| compound | symmetry | system | functional | remark | result | experiment |
|---|---|---|---|---|---|---|
| Rb3PO2S2 | Pnma | gap: G0W0 | G0W0 from r2SCAN | - | calculated lowest direct QP bandgap (G0W0, before subtracting the exciton binding energy) 5.95 eV | - |
| MgIn$_{2}$Te$_{4}$ | I$\bar{4}$2m | - | DFT-r2SCAN | - | calculated Kane energy at the minimum direct band gap 4.30 eV; calculated absorption onset offset E$_{onset}$ − E$_{g}$ 0.29 eV | - |
| Sr$_{3}$CaBr$_{8}$ | Pm$\bar{3}$m | - | r2SCAN+rVV10 | - | V/N 32 Å3/atom | - |
| SrBiI | P4/nmm | - | DFT-PBEsol | - | V/N 34 Å3/atom | - |
| Mg$_{2}$AuAl$_{3}$ | P6$_{3}$/mmc | wavelength: 300, thickness: 10 | PBEsol, for the best-conducting or the mean polarisation | - | lowest plasmon resonance energy (max-conductivity or avg. polarization) 14.40 eV | - |
| NaLi$_{2}$H$_{3}$ | C2/m | - | DFT-r2SCAN | - | enthalpy of formation -0.4 eV per atom | - |
| Cs3Sc2Cl9 | R-3c | - | r2SCAN+rVV10 | without LO-TO splitting | highest Γ-point phonon frequency 353 1/cm | - |
| Mg2(CO3)I2 | P321 | - | DFT-r2SCAN | - | crystal density 3.55 g/cm³; ΔE vs. competing phases 91 meV atom⁻¹; E$_{coh}$ per atom 4.51 eV per atom | - |
| Fr2HfCl6 | Fm-3m | - | DD-r2SCANH with spin-orbit coupling | - | difference between the lowest direct and fundamental band gaps (E$_{dir}$ − E$_{g}$) in DD-r2SCANH 0.01 eV | - |
| LuRhAl$_{5}$ | P4/mmm | - | DFT-PBEsol | - | resistivity of a square wire of width 8 nm at 300 K 20.9 uOhm cm | - |
| KRuAs | P4/nmm | - | r2SCAN+rVV10 | - | enthalpy of formation -0.4 eV per atom | - |
| SrLaPt$_{2}$Sb$_{2}$ | P6$_{3}$/mmc | - | DFT-r2SCAN | - | electrical resistivity at 300 K 38 uOhm cm | - |
| RbAg2TaSe4 | Ama2 | - | r2SCAN+rVV10 | - | net magnetic moment μ 0.0 Bohr magnetons per atom | - |
| rock-salt CaS | Fm-3m | - | r2SCAN+rVV10 | - | crystal density 2.62 g/cm³; ΔE vs. competing phases -399 meV atom⁻¹; E$_{coh}$ per atom 5.13 eV per atom | density 2.59 g/cm³ (oldhamite, calculated from X-ray cell), cohesive energy 222 kcal/mol, or 4.81 eV per atom (six-coordinate structure) |
| LiCaBi | Pnma | - | r2SCAN+rVV10 | - | low-frequency dielectric constant 18 | - |
| LiHoCu2Cl6 | Pmn21 | - | DFT-r2SCAN | - | maximum thickness-extensional electromechanical coupling k_t² 1.0 %; d$_{33}$,max 6.7 pC/N; e$_{33}$,max 0.17 C/m2; maximum effective transverse piezoelectric coefficient e$_{31}$,f 0.20 C/m2; maximum longitudinal piezoelectric voltage coefficient 122.7 mV m/N; (e$_{31}$,f²/ε)_max 0.8 GPa | - |
| LiNiSn | P6$_{3}$/mmc | - | DFT-r2SCAN | - | electrical resistivity at 300 K 11 uOhm cm | - |
| ScTaC2 | R-3m | - | DFT-r2SCAN | - | electrical resistivity at 300 K 18 uOhm cm | - |
| BaIn2Te4 | Cccm | - | DFT-r2SCAN | - | ion-clamped dielectric constant 7.47 | - |
| K$_{2}$NaSbSe$_{4}$ | I$\bar{4}$2m | - | at 0 K, r2SCAN+rVV10 | - | maximum r$_{ij}$^S 7.42 pm/V; max. n³r^S 77.1 pm/V; clamped n³r/ε in the optimal direction (ε parallel to the applied field) 9.66 pm/V | - |
| MgIrSb | F$\bar{4}$3m | - | phonons alone in r2SCAN, at 300 K | - | electron λ$_{mfp}$ (300 K, r2SCAN) 6.9 nm | - |
| Pb$_{2}$TiGeO$_{6}$ | I4mm | - | DFT-HSE06 | - | calculated direct band gap 3.39 eV; crystal density 7.95 g/cm³; ΔE vs. competing phases 68 meV atom⁻¹ | - |
| CsLiBi2 | R-3m | - | DFT-r2SCAN | - | crystal density 5.46 g/cm³; ΔE vs. competing phases 124 meV atom⁻¹; E$_{coh}$ per atom 2.07 eV per atom; total DOS at the Fermi energy 0.36 per eV per atom | - |
| LiAl$_{2}$Se$_{3}$I | Cm | - | r2SCAN+rVV10 | - | low-frequency dielectric constant 7 | - |
| HfSb2Se5 | P-3m1 | - | HSE06 with spin-orbit coupling | - | calculated E$_{g}$ 0.4 eV | - |
| InHfF7 | Cmcm | - | DFT-r2SCAN | - | enthalpy of formation -3.5 eV per atom | - |
| LiSnBr3 | R3c | - | DFT-r2SCAN | - | ion-clamped dielectric constant 4.36 | - |
| Zn$_{4}$B$_{6}$O$_{13}$ | I$\bar{4}$3m | - | r2SCAN, averaged at 300 K | - | average effective mass of holes 4.61 m0 | - |
| tetragonal CsAuI$_{3}$ perovskite | - | - | r2SCAN+rVV10 | - | V/N 40 Å3/atom | volume 41.49 Å³/atom (297 K, diffraction) |
| LiSr$_{2}$SbO | P4/mmm | - | DFT-r2SCAN | - | average electron effective mass 0.19 m0 | - |
| YNiSi | I4$_{1}$md | - | DFT-r2SCAN | - | planar-surface α$_{s}$ 40 %; −ε′/ε″ (633 nm) 0.56; reflectance (633 nm) 62 %; polarised reflectance contrast ΔR at 633 nm 18 points; second-largest principal plasma energy ħω_p as a fraction of the largest 1 | - |
| Ba$_{2}$HfTiO$_{6}$ | Amm2 | - | DFT-r2SCAN | - | low-frequency dielectric constant 34 | BaHf0.5Ti0.5O3 (alloy, Pm-3m): static permittivity 90 (film, approximate, after 700 °C anneal, on TiN) |